First-principles data

hybrid DFT (HSE06) predicts that SrPtAl2Si (space group I4mm, no. 107) has a calculated band gap E_g of 0.0 eV.
In experiments on IrSi (Pnma), the volume is 13.99 Å³/atom (diffraction). optPBE-vdW gives iridium monosilicide (IrSi) (space group P2_1/c, no. 14) an atomic volume of 14 Å³/atom.